ordered Zn0.75Cd0.25O [Pmmm, orthorhombic] by DFT-PBEsol (remark: without LO-TO splitting) => highest-frequency Γ mode without LO–TO splitting 508 1/cm
B1 ZnSe, (001)-plane biaxial strain: +1% by DFT-HSE06 (remark: without LO-TO splitting) => highest-frequency Γ mode without LO–TO splitting 69 1/cm [experimental value: unstrained ZnSe (zinc blende, F-43m): highest zone-centre phonon = 205 cm⁻¹ (powder, 300 K, Raman scattering)]
Hf3SSe4Te [P3m1, trigonal], +0.5% strain applied along the [11-20] axis by r2SCAN+D3(BJ) (remark: without LO-TO splitting) => highest-frequency Γ mode without LO–TO splitting 297 1/cm
Al3In3Sb2As4 [P3m1, trigonal] by DFT-r2SCAN (remark: without LO-TO splitting) => highest-frequency Γ mode without LO–TO splitting 368 1/cm
NiPt2Fe [P4/mmm, tetragonal], (001) plane strained biaxially by +1%, remaining dimensions unchanged by DFT-HSE06 (remark: without LO-TO splitting) => highest-frequency Γ mode without LO–TO splitting 235 1/cm
FeCsF6 [R-3m, rhombohedral] by B3LYP (remark: without LO-TO splitting) => highest-frequency Γ mode without LO–TO splitting 667 1/cm
Y2Ba2O5 [C2/m, monoclinic] by DFT-r2SCAN (remark: without LO-TO splitting) => highest-frequency Γ mode without LO–TO splitting 511 1/cm
In2Al2NP3 [Amm2] by GFN1-xTB (tight binding) (remark: without LO-TO splitting) => highest-frequency Γ mode without LO–TO splitting 396 1/cm
CuNa4RbO2Se [P4/mmm, tetragonal] by HSE12 (remark: without LO-TO splitting) => highest-frequency Γ mode without LO–TO splitting 664 1/cm
Ir2PtNi [I-4m2], +1.5% biaxial strain in the (001) plane by PET-OMat-S (machine-learned potential) (remark: without LO-TO splitting) => highest-frequency Γ mode without LO–TO splitting 215 1/cm
γ-H4NBr [P4/nmm, tetragonal], +1.5% strain applied along the [100] axis by DFT (LDA) (remark: without LO-TO splitting) => highest-frequency Γ mode without LO–TO splitting 3060 1/cm [experimental value: unstrained H4NBr (phase II, disordered cubic (CsCl type), P-43m): highest zone-centre phonon = 3135 cm⁻¹ (single crystal, 300 K, F2 N-H stretch (nu3), highest Raman-active fundamental, Raman scattering)]
PbSe2 [I4/mcm, tetragonal] by DFT-PBEsol (remark: without LO-TO splitting) => highest-frequency Γ mode without LO–TO splitting 259 1/cm
Ag2TlBiI4Br2 [P1], on the lattice of Na2TlBiI4Br2 by DFT-r2SCAN (remark: without LO-TO splitting) => highest-frequency Γ mode without LO–TO splitting 148 1/cm
Al2GaN2As [I-4m2, tetragonal] by DFT-PBEsol (remark: without LO-TO splitting) => highest-frequency Γ mode without LO–TO splitting 584 1/cm
NiSbO2 [C2221, orthorhombic], +1% strain applied along the [100] axis by DFT-r2SCAN (remark: without LO-TO splitting) => highest-frequency Γ mode without LO–TO splitting 571 1/cm
Zn2AuTi [Fm-3m, cubic] by DFT-PBEsol (remark: without LO-TO splitting) => highest-frequency Γ mode without LO–TO splitting 241 1/cm